PET-OMat-S (machine-learned potential) gives IrNi3GeSi3 (Pm) a G$_H$ of 69.36 GPa, an E$_{Hill}$ of 182.6 GPa, an isotropic Poisson ratio (VRH) of 0.316, a longitudinal acoustic velocity (polycrystalline average) of 5.591 km/s, a transverse sound velocity v$_t$ of the polycrystalline aggregate of 2.899 km/s and a θ$_D$^el of 408.7 K. PBE gives VRuSi (F-43m, #216) a D(E) averaged from about 0.2 eV below to about 0.2 eV above E$_F$ of 1.522 states/eV per atom and a ⟨v$_F$⟩ of 2.249 10⁵ m/s. PET-OMat-S (machine-learned potential) gives Ba$_2$MnFeO$_6$ (P4/mmm, #123) an average volume per atom of 13.0 Å³ per atom. MACE-MPA-0 (machine-learned potential) predicts that IrCo$_2$NiSi$_4$ (Pm, #6) (remark: doubtful: it relaxed to a cell whose proportions differ from the given one's by over 8%) has a G$_H$ of 77.61 GPa and an E$_{Hill}$ of 203.6 GPa. PET-OMat-S (machine-learned potential) predicts that Pt4Co2Ge3 (Amm2) has a bulk modulus of 177 GPa. Experimentally, LaAlO3 (Pm-3m) has a volume of 11.08 Å³/atom (diffraction). SevenNet-l3i5 (machine-learned potential) predicts that LaAlO3 (P63/mmc) has an average volume per atom of 13.7 Å³ per atom. GFN1-xTB (tight binding) gives SnSi$_6$Ge$_7$ (C2, #5) ((100)-plane biaxial strain: +1%) an E$_{strain}$ of 1.728 meV atom⁻¹ and a mean biaxial stress (tension positive) of 1.157 GPa. When BaTiO3 (Amm2) is measured, the refractive index is 2.395 (orthorhombic, at 589 nm, least principal value). When BaTiO3 (P4mm) is measured, the electronic permittivity is 5.76 (approximate, square of visible refractive index 2.4). PBEsol gives BaTiO$_3$ (Amm2, #38) a lowest zone-center optical phonon frequency (negative if imaginary) of -77.67 cm⁻¹, an average high-frequency dielectric constant of 6.025 and a n$_∞$ (orientational average) of 2.455. PBE gives Sc2GaN3 (Immm) (at 10 GPa) (remark: without LO-TO splitting) an ω$_{max}$(Γ) of 613 cm⁻¹. LDA gives FeCoNi (Imm2, #44) (uniaxially strained by +3% along [010]) a lattice parameter a of 2.370 angstrom, a lattice constant b of 3.585 angstrom, a c lattice constant of 7.240 angstrom, a volumetric mass density of 9.367 g/cm³, a mean nearest-neighbour distance of 2.370 angstrom and a smallest first-neighbour distance of cobalt of 2.370 angstrom. PBEsol predicts that cubic Ca$_3$PCl$_3$ has a lowest zone-center optical phonon frequency (negative if imaginary) of 67.93 cm⁻¹, an average high-frequency dielectric constant of 4.633, a n$_∞$ (orientational average) of 2.152 and a refractive index difference n$_e$ − n$_o$ of 0.000. MACE-MPA-0 (machine-learned potential) gives Ni$_2$InAs (Pmn2$_1$, #31) a G$_H$ of 39.63 GPa and an E$_{Hill}$ of 105.4 GPa. SevenNet-l3i5 (machine-learned potential) predicts that Hf$_3$ZrS$_8$ (Cmmm, #65) has an average volume per atom of 20.1 Å³ per atom. PET-OMat-S (machine-learned potential) predicts that Cd$_3$Zn$_2$S$_5$ (R3m, #160) (uniaxially strained by +1% along [11-20]) has an average volume per atom of 23.8 Å³ per atom. PBE gives Ga$_3$Al$_3$N$_5$As (Cm, #8) ((010)-plane biaxial strain: +2%) an E$_{strain}$ of 6.727 meV atom⁻¹ and a mean biaxial stress (tension positive) of 4.389 GPa. In the lab, BaCu2O2 (I41/amd) shows a volume of 16.48 Å³/atom (diffraction). PET-OMAD-S (machine-learned potential) predicts that BaCu$_2$O$_2$ (I4$_1$/amd, #141) has an average volume per atom of 16.1 Å³ per atom.